Within rev-vdW-DF2, 1T-TaS₂ is found to have a volume of 19.1 Å³/atom. In the lab, TaS2 (Fmm2) shows a volume of 35.06 Å³/atom (diffraction).
KF₂H in R-3m, #166 was studied in PET-MAD-S 1.6 (machine-learned potential), where its volume equals 16.9 Å³/atom. In the lab, KF2H (I4/mcm) shows a volume of 13.68 Å³/atom (diffraction).
Cs₂SnBrCl₃I₂ in Amm2, #38 was studied in HSE06, where its volume equals 40.0 Å³/atom.
Ca2Ir3Pb in R-3m was studied in MACE-MPA-0 (machine-learned potential), where its volume equals 20.0 Å³/atom.
Pb₃HgTe₄ in P4/mmm, #123 (at 4 GPa) was studied in rMS-RPBEl, where its volume equals 30.4 Å³/atom.
Within MS-B86bl, Sc₃RhCu₂Al₃ in P-62m, #189 is found to have a volume of 17.1 Å³/atom.
Sr₄Bi₂O in I4mm, #107 was studied in r²SCAN, where its volume equals 31.8 Å³/atom.
Ti3CoBi in P21/m was studied in SG4, where its volume equals 17.4 Å³/atom.